Simulation summary

We ran PET-OMat-S (machine-learned potential) on the Hf-Co compound HfCo2 (space group Fd-3m, No. 227) (lattice parameters set to TiCo2 values) and found that its wavenumber of the lowest-lying optical phonon at the Brillouin zone centre (negative if imaginary) is 126.6 cm⁻¹. When Mo2CoNiP2 (molybdenum cobalt nickel phosphide) (space group P-62m, No. 189) is calculated with PBE (remark: doubtful: the average over energy may be far from the value at the Fermi level itself, and can even change the other way), the average DOS within approximately ±0.4 eV of the Fermi level is 0.636 states/eV per atom. We ran MACE-MPA-0 (machine-learned potential) on Mn6PbGeC2 (space group P4/mmm) and found that its K_0 is 118 GPa. We ran PBE on Na4SiGeO6 (space group Cm, No. 8) (P = 9 GPa) and found that its cell volume per atom is 12.4 Å3/atom. We ran r2SCAN on a two-dimensional crystal of TiSnTaS6 (titanium tin tantalum sulfide) (in-plane strain: +1.2%, biaxial) and found that its mean nearest-neighbor separation is 2.426 Å, its distance between the outermost atomic planes is 2.779 Å, its shortest Ti–neighbor distance in the first coordination shell is 2.410 Å and its maximum first-shell Ti–neighbour separation r_max is 2.538 Å. We ran PBEsol on Zn4SnSe5 (space group I4/mmm) and found that its cell volume per atom is 20.0 Å3/atom. When Mo2SeTe3 (space group P3m1, No. 156) (+2.4% isotropic strain within the (0001) plane) is calculated with rev-vdW-DF2, the ΔE vs. the undeformed cell is 13.13 meV/atom and the mean in-plane stress σ_∥ (positive = tensile) is 3.603 GPa. We ran PBEsol on CoNiB (cobalt nickel boride) (space group Ima2, No. 46) (-0.8% isotropic strain within the (001) plane) and found that its average DOS within approximately ±0.2 eV of the Fermi level is 0.988 states/eV per atom, its spin polarization near the Fermi level is -21.23 %, its maximum atom-resolved spin moment is 0.219 Bohr magnetons, its ΔE vs. the undeformed cell is 1.472 meV/atom and its mean in-plane stress σ_∥ (positive = tensile) is -3.549 GPa. We ran r2SCAN+rVV10 on Mo4FeCoB4 (molybdenum iron cobalt boride) (space group P4/m, No. 83) and found that its average DOS within approximately ±0.2 eV of the Fermi level is 0.503 states/eV per atom, its spin polarization near the Fermi level is -7.66 % and its maximum atom-resolved spin moment is 2.298 Bohr magnetons. We ran PBEsol on AuInV4Se8 (gold indium vanadium selenide) (space group F-43m, No. 216) and found that its average DOS within approximately ±0.4 eV of the Fermi level is 0.563 states/eV per atom, its spin polarization near the Fermi level is 82.97 % and its maximum atom-resolved spin moment is 1.720 Bohr magnetons. We ran PBE on Zr2AlN (zirconium aluminum nitride) (space group P63/mmc, No. 194) (-1% isotropic strain within the (0001) plane) and found that its cell volume per atom is 16.3 Å3/atom. We ran RPBE on ScBi2GaO6 (scandium bismuth gallium oxide) (space group R3, No. 146) (remark: doubtful: it includes the strain energy of another functional's geometry) and found that its E_f is -1.75 eV/atom. When Zn3HgS2Se2 (space group Pmm2, No. 25) is calculated with PBEsol, the E_f is -0.58 eV/atom. When GePb3C3Sn (space group Pmm2, No. 25) (uniaxial [100] strain of -2.25%) is calculated with PBE, the average DOS within approximately ±0.2 eV of the Fermi level is 0.187 states/eV per atom. We ran r2SCAN on NbTaN2 (niobium tantalum nitride) (space group P-3m1, No. 164) and found that its average DOS within approximately ±0.2 eV of the Fermi level is 0.246 states/eV per atom and its average Fermi velocity is 4.823 10⁵ m/s. We ran PBE on Sc5In2N7 (scandium indium nitride) (space group I4/mmm, No. 139) (+2% isotropic strain within the (110) plane) (remark: doubtful: the gap is so narrow that the bands may be inverted) and found that its hole effective mass (harmonic mean over directions) is 0.389 mₑ. When the Cu-Ag-Sn compound Cu3Ag3Sn2 (space group P4mm, No. 99) (-3% isotropic strain within the (001) plane) is calculated with PBE, the cell volume per atom is 17.2 Å3/atom. We ran HSE03 on a sheet of SnPtTe4 (+3.6% biaxial strain in its plane) and found that its E_vac − E_VBM is 5.27 eV. We ran PBEsol on the Co-Ag compound CoAg3 (space group Cmmm, No. 65) and found that its net spin moment is 0.42 μB/atom. When natrite (Na2CO3) (-0.75% isotropic strain within the (001) plane) is calculated with PBEsol+D3(BJ), the cell volume per atom is 10.9 Å3/atom. When unstrained Na2CO3 (C2/m) is measured, the volume is 11.52 Å³/atom (diffraction). When rhombohedral TiBaO3 is calculated with PBE, the theoretical bandgap energy is 2.37 eV. In experiments on TiBaO3 (perovskite, P4mm), the band gap is 3.3 eV (approximate). We ran PBE on La2FeAlO6 (lanthanum iron aluminum oxide) (space group I4/m, No. 87) (+3% isotropic strain within the (110) plane) and found that its c lattice constant is 7.990 Å. When ScPtNiSi2 (scandium platinum nickel silicide) (space group I4mm, No. 107) is calculated with MACE-MPA-0 (machine-learned potential), the E_f is -0.77 eV/atom. When CsPbI3 (space group Pm-3m) (on the lattice of RbPbI3) is calculated with LDA, the theoretical bandgap energy is 0.92 eV.